Calculated properties

When TiFeRhAl [P42/mmc] is calculated with r2SCAN, the bulk modulus is 191 GPa. When TiPdBa₂O₅ [P4/mmm] is calculated with r2SCAN+rVV10, the bulk modulus is 155 GPa. When Sn₂MoNb₄Ti [Pm] is calculated with r2SCAN, the bulk modulus is 170 GPa. We ran r2SCAN on NiCo₃ [Pm3̄m] and found that its bulk modulus is 214 GPa. When Ir₄TbB₄ [P4₂/n] is calculated with r2SCAN+rVV10, the bulk modulus is 257 GPa. We ran r2SCAN on Ruddlesden-Popper SnBa₂O₄ and found that its bulk modulus is 110 GPa. When SnBiLiS₄ [P4/nnc] is calculated with r2SCAN+rVV10, the bulk modulus is 22 GPa. We ran r2SCAN on Ga₂Sc₂Sr₃BaO₁₀ [P1] and found that its bulk modulus is 119 GPa. When Pd4O2BrCl3 [Imm2] is calculated with r2SCAN, the bulk modulus is 55 GPa. We ran PBEsol on Ti₉Ge₅Si₂ [I4̄2m] and found that its bulk modulus is 142 GPa. When Li3La2BiTe2O12 [I4122] is calculated with r2SCAN, the bulk modulus is 114 GPa. When Cu₄Hf₃Si₂ [P6̄2m] is calculated with r2SCAN, the bulk modulus is 160 GPa. When GeSi₄S₆ [F4̄3m] is calculated with r2SCAN, the bulk modulus is 38 GPa. When ZnHfO3 [R-3c] is calculated with r2SCAN+rVV10, the bulk modulus is 208 GPa. We ran r2SCAN on wurtzite CdO [P6₃mc] and found that its bulk modulus is 100 GPa. In the lab, CdO (monteponite, Fm-3m) shows a bulk modulus of 148 GPa (298 K, isothermal, K' fixed at 4). When zircon-type VScO₄ [I4₁/amd] is calculated with r2SCAN+rVV10, the bulk modulus is 169 GPa. In experiments on it, the bulk modulus is 178 GPa (zircon, 300 K, high-pressure powder XRD). We ran r2SCAN+D3 on (NO)(BF4) [P212121] and found that its bulk modulus is 26 GPa. When B₂PS [P3̄m1] is calculated with r2SCAN, the bulk modulus is 56 GPa. We ran r2SCAN on melilite-type Be₂LiNa₂F₇ and found that its bulk modulus is 43 GPa. When HgSb2 [P-3m1] is calculated with r2SCAN+rVV10, the bulk modulus is 34 GPa. When Be₂Si₂C₃ [I4̄m2] is calculated with r2SCAN+rVV10, the bulk modulus is 222 GPa. When CaNi4Sn2 [I4/mcm] is calculated with r2SCAN, the bulk modulus is 120 GPa. We ran r2SCAN on Ga₂Fe₆GeAsTe₆ [P3m1] and found that its bulk modulus is 30 GPa. When V₅SbO₁₅ [P4/n] is calculated with r2SCAN+rVV10, the bulk modulus is 53 GPa.